Calculated properties

orthorhombic ordered Ge0.5Sn0.5O2 (space group Cmmm, #65), keeping the HfSnO4 lattice
functional: GGA-PBE
mean distance to the nearest neighbour: 2.054 Å
mean distance from the Ge site to its 6 nearest neighbours: 2.037 Å

ZnSiP2 (space group P3m1)
functional: GGA-PBE
density: 3.298 g/cm³
mean distance to the nearest neighbour: 2.267 Å
lattice constant a: 3.791 Å
lattice constant c: 6.288 Å
mean distance from the Zn site to its 4 nearest neighbours: 2.337 Å
measured: ZnSiP2 (I-42d): density 3.39 g/cm³ (X-ray)

ZnSnSe2, 2D sheet, keeping the SnZnS2 lattice
functional: HSE06@PBE
remark: doubtful
electron affinity: 3.63 eV

Ge5SiN8 (space group I-4), +3% biaxial strain in the (001) plane, other dimensions held
functional: GGA-PBE
remark: doubtful
energy relative to the unstrained cell: 25.59 meV/atom

tetragonal Al7As6Sb (space group I-4m2, #119)
functional: GGA-PBEsol
density: 3.792 g/cm³
mean distance to the nearest neighbour: 2.481 Å
lattice constant a: 4.071 Å
mean distance from the Al site to its 4 nearest neighbours: 2.491 Å

orthorhombic ordered HgTe0.5S0.5 (space group Ima2, #46)
functional: GGA-PBEsol
energy of formation: 0.09 eV/atom

tetragonal AuCo2 (space group I4/mmm, #139)
functional: DFT-LDA
density of states within about 0.2 eV of the Fermi level: 0.923 states/eV per atom
mean Fermi velocity: 3.257 10⁵ m/s
spin polarisation near the Fermi level: -65.47 %
largest spin moment on one atom: 1.663 μB

Sr2H2ClBr (space group P4mm), -0.8% uniaxial strain along [100]
functional: PET-MAD-S 1.6+D3(BJ) (machine-learned potential)
volume: 20.4 Å³/atom

trigonal B3AlIn2N6 (space group P31m, #157)
functional: GGA-PBEsol
remark: doubtful
lowest optical phonon at the zone centre (negative if imaginary): -35.70 cm⁻¹

39R-silicon carbide, -3% equibiaxial strain in (11-20)
functional: GGA-PBEsol
theoretical smallest direct gap: 2.769 eV
measured: unstrained SiC (3C, F-43m): smallest direct gap 6.0 eV (298 K)

rhombohedral Cu3Ni (space group R-3m, #166), -1% equibiaxial strain in (0001)
functional: CHGNet 0.3.0 (machine-learned potential)
volume: 11.4 Å³/atom

orthorhombic Hf2BiKO6 (space group Amm2, #38)
functional: GGA-PBE
volume: 14.4 Å³/atom

hexagonal niobium phosphide (space group P63/mmc, #194)
functional: r²SCAN
remark: doubtful
mean Fermi velocity: 3.126 10⁵ m/s

rhombohedral VIn2Ni3O8 (space group R-3m, #166)
functional: PBE+U
volume: 11.7 Å³/atom

rhombohedral ordered IrGe0.25Si0.75 (space group R3, #146)
functional: SCAN
remark: doubtful
density of states within about 0.2 eV of the Fermi level: 0.089 states/eV per atom

cubic ordered CsCl0.5Br0.5 (space group Fm-3m, #225)
functional: GGA-PBEsol
theoretical band gap: 4.79 eV

trigonal ordered Ge0.75Si0.25 (space group P3m1, #156)
functional: HSE
theoretical smallest direct gap: 0.666 eV

monoclinic Ge2As2S2Te3 (space group Cm, #8)
functional: GGA-PBE
energy of formation: -0.03 eV/atom

cubic SnAl3 (space group Pm-3n, #223), keeping the Zr3Sn lattice
functional: GGA-PBEsol
remark: doubtful
density of states within about 0.2 eV of the Fermi level: 0.611 states/eV per atom

delta-molybdenum mononitride (space group P63mc, #186), -0.5% equibiaxial strain in (0001)
functional: revPBE
theoretical band gap: 0.00 eV
measured: unstrained MoN (hexagonal, ordered, P63mc): band gap 0 eV (a metal, no gap)

Mn3NiN (space group Pm-3m), +0.75% uniaxial strain along [001]
functional: GGA-PBEsol
density: 7.577 g/cm³
mean distance to the nearest neighbour: 2.019 Å
shortest distance from Mn to its first shell of neighbours: 1.861 Å
longest distance from Mn to its first shell of neighbours: 1.879 Å
mean transverse strain: -0.182 %

cubic cobalt aluminide (space group P213, #198), -0.5% [001] uniaxial strain
functional: GGA-PBEsol
density: 6.094 g/cm³
mean distance to the nearest neighbour: 2.359 Å
shortest distance from Al to its first shell of neighbours: 2.359 Å
longest distance from Al to its first shell of neighbours: 2.814 Å
mean transverse strain: 0.133 %
measured: unstrained CoAl (Pm-3m): density 6.1 g/cm³

orthorhombic WTi (space group Cmmm, #65), -2% equibiaxial strain in (001)
functional: revPBE
volume: 16.1 Å³/atom

zinc-blende InAs (space group F-43m), +1.5% biaxial strain in the (110) plane
functional: GFN1-xTB (tight binding)
lowest optical phonon at the zone centre (negative if imaginary): 220.5 cm⁻¹

monoclinic GeSi2N4 (space group Pm, #6), -1% [001] uniaxial strain
functional: HSE06@PBE
theoretical smallest direct gap: 4.989 eV

orthorhombic NbVCSn (space group Pmm2, #25), 10 GPa
functional: r²SCAN
density of states within about 0.2 eV of the Fermi level: 0.512 states/eV per atom

monoclinic aluminum tantalate (space group C2/m, #12), -0.5% [010] uniaxial strain
functional: PET-OMat-S+D3(BJ) (machine-learned potential)
volume: 11.9 Å³/atom
measured: unstrained AlTaO4 (C2/m): volume 11.73 Å³/atom (diffraction)

NaCrSSe (space group R3m)
functional: revPBE
remark: doubtful: it includes the strain energy of another functional's geometry
energy of formation: -0.85 eV/atom

orthorhombic WV2TiN4 (space group Pmm2, #25)
functional: PET-OMat-S (machine-learned potential)
shear modulus (Hill average): 234.4 GPa
Young's modulus (Hill average): 568.8 GPa

trigonal CuBSe2 (space group P3m1, #156)
functional: DFT-LDA
lowest optical phonon at the zone centre (negative if imaginary): 66.98 cm⁻¹

hexagonal AgSc2GeN4 (space group P-6m2, #187), applied [0001]–[11-20] shear of +2.25%
functional: GGA-PBEsol
mean distance to the nearest neighbour: 2.031 Å
shortest distance from Ag to its first shell of neighbours: 2.073 Å
longest distance from Ag to its first shell of neighbours: 2.074 Å

orthorhombic CaSrSi (space group Pnma, #62)
functional: vdW-DF2
theoretical smallest direct gap: 0.453 eV